Simulation summary

At the py-sc-fermi, on r²SCAN's energies with HSE06's band edges level, LuTa3O9 (P2_1/m, #11) (remark: or more) shows a Fermi level position above the valence band edge at 700 K of 2.28 eV. At the HSE06 hybrid DFT level, TaSb3O7 (C222_1, #20) shows a calculated smallest valence-to-conduction band separation at the same k-point of 2.25 eV. According to r²SCAN+rVV10, TiV (P2_1/m, #11) has a magnetization M of 0.0 μB per atom. According to r²SCAN+rVV10, ordered Mg0.75Cd0.25S (Cmmm, #65) has a formation enthalpy of -1.4 eV/atom. According to vdW-DF3-opt2, HgGa2S2 (R-3m, #166) has a formation enthalpy of -0.5 eV/atom. At the HSE06 with spin-orbit coupling where it matters, at 300 K level, AgGaTeSe (I2_12_12_1, #24) shows a valence-band DOS effective mass md* from HSE06 of 0.41 mₑ. At the r2SCAN meta-GGA level, CaCu4Al6 (P-6m2) shows a cell volume per atom of 16 Å³ per atom. As measured, YN (Fm-3m) has a volume of 14.50 Å³/atom (diffraction). At the r2SCAN meta-GGA level, YN (F-43m, #216) shows a cell volume per atom of 18 Å³ per atom. According to r2SCAN meta-GGA, the Ti3SnO8 (10-2) surface (P2/m, #10) has a surface energy of 0.9 J m⁻². At the r2SCAN meta-GGA level, a dilute Ir dopant in ordered TiGe0.5Si1.5 (Pmmn, #59) shows an enthalpy of solution of Ir of -0.83 eV, a dissolution energy of iridium at saturation of 0.86 eV and a relaxation volume of the Ir solute of 1.1 Å³. At the r²SCAN+rVV10 level, the (111) surface of Sr3Sb4 (Fdd2) shows a surface energy of 0.6 J m⁻². According to r2SCAN meta-GGA, the Cu11Ga3 (171) surface (Amm2, #38) has a surface energy of 1.4 J m⁻². At the the study of adsorption in HSE06 (starting from r²SCAN+rVV10's structures) level, the RbAuS3 (010) surface (C2/c, #15) shows an E_ads of CO (HSE06) of -0.10 eV. At the r2SCAN meta-GGA level, SnSi31O64 (C2, #5) shows a formation enthalpy of -3.0 eV/atom. At the r²SCAN+rVV10 level, CrNbSe4S (P2_1/m, #11) shows an ionisation energy of a free-standing layer of 5.00 eV, a vacuum level difference across the freestanding monolayer of 0.00 eV, a calculated band gap increase from bulk to freestanding monolayer of 0.00 eV, an isolated-layer net areal moment density m/A of 16.1 μB per nm² and an E_exf of 26.0 meV Å⁻². At the r2SCAN meta-GGA level, MnIr3 (P63/mmc) shows a calculated Eg of 0.0 eV. According to r2SCAN meta-GGA, Ag2CdSnSe3S (P1, #1) has a formation enthalpy of -0.4 eV/atom. According to r2SCAN meta-GGA, InGaSe3 (P6_1, #169) has a formation enthalpy of -0.7 eV/atom. At the DD-r²SCANH with spin-orbit coupling level, AgMg2GaTe4 (I-42m, #121) shows a DD-r²SCANH direct–fundamental gap difference Eg,dir − Eg of 0.00 eV. At the r²SCAN+rVV10 level, the (331) surface of InGa7Sb8 (F-43m) (remark: may be polar) shows a surface energy of 0.8 J m⁻². According to r2SCAN meta-GGA, ZrP2O6F2 (P-3m1, #164) has a magnetization M of 0.0 μB per atom. At the DFT-LDA level, SrNi4Sn2 (I4/mcm, #140) shows a cell volume per atom of 16 Å³ per atom. According to r2SCAN meta-GGA, GdNiC2 (Amm2) has a formation enthalpy of -0.4 eV/atom. At the r²SCAN+rVV10 level, Cs2LiSbBr6 (Fm-3m, #225) shows a cell volume per atom of 33 Å³ per atom.